Computed values

Compound & Symmetry & System & Functional & Remark & V/N [A^3/atom] & measured \\
\hline
HfNbCr2Mo4 & P4/mmm & +1% uniaxial strain along [001] & DFT-PBEsol & - & 15.1 & - \\
Ba2ZrTiO6 & P4/mmm & - & DFT-PBE & - & 14.1 & - \\
monoclinic O$_8$Ti$_3$Zr & Cm, No. 8 & ε$_{biax}$ = +1.5% in the (010) plane & SevenNet-0+D3(BJ) (machine-learned potential) & - & 12.6 & - \\
CdZnSSe & P3m1 & at 4 GPa & DFT-r2SCAN & - & 22.6 & - \\
tetragonal Ga$_2$Zr$_3$ & P4/mbm, No. 127 & ε$_{biax}$ = +0.75% in the (001) plane & DFT-PBEsol & - & 19.4 & unstrained Ga2Zr3 (P4/mbm): volume 19.94 Å³/atom (diffraction) \\
CaCu5-type Cu$_5$La & P6/mmm, No. 191 & - & DFT-PBEsol & - & 15.1 & - \\
trigonal Mg$_5$O$_6$Zn & P31m, No. 157 & - & r²SCAN+D3(BJ) & - & 11.6 & - \\
orthorhombic In$_3$Na$_5$O$_4$ & Pmm2, No. 25 & [010] axis strained uniaxially by -1% & MACE-MPA-0 (machine-learned potential) & - & 18.2 & - \\
VZn2Al & P4/mmm & - & DFT (LDA) & - & 13.1 & - \\
orthorhombic MgO$_2$Zn & Pmn2$_1$, No. 31 & ε$_{biax}$ = +0.8% in the (001) plane & PET-MAD-S 1.6 (machine-learned potential) & - & 11.9 & - \\
tetragonal Au$_2$NiO$_4$ & I4$_1$/a, No. 88 & - & MACE-MPA-0 (machine-learned potential) & doubtful: it relaxed to a cell whose proportions differ from the given one's by over 8% & 12.2 & - \\
Ca3La3Sn2 & Pmmm & -4.5% biaxial strain in the (001) plane & PET-MAD-S 1.6 (machine-learned potential) & - & 30.1 & - \\
Ta3Si5 & Pmmm & - & PET-OMAD-S (machine-learned potential) & - & 15.1 & - \\
ErRh3C & Pm-3m & - & SevenNet-l3i5 (machine-learned potential) & - & 14.5 & - \\
monoclinic C$_7$GeSi$_8$ & Pm, No. 6 & ε$_{biax}$ = +1% in the (100) plane & DFT-PBEsol & - & 11.6 & - \\
trigonal Ge$_2$SbScTe$_5$ & P3m1, No. 156 & at 2 GPa & rev-vdW-DF2 & - & 28.0 & - \\